* tetragonal Cu2S: r²SCAN atomic volume 14.6 Å3/atom [lab value: volume 15.02 Å³/atom (diffraction)]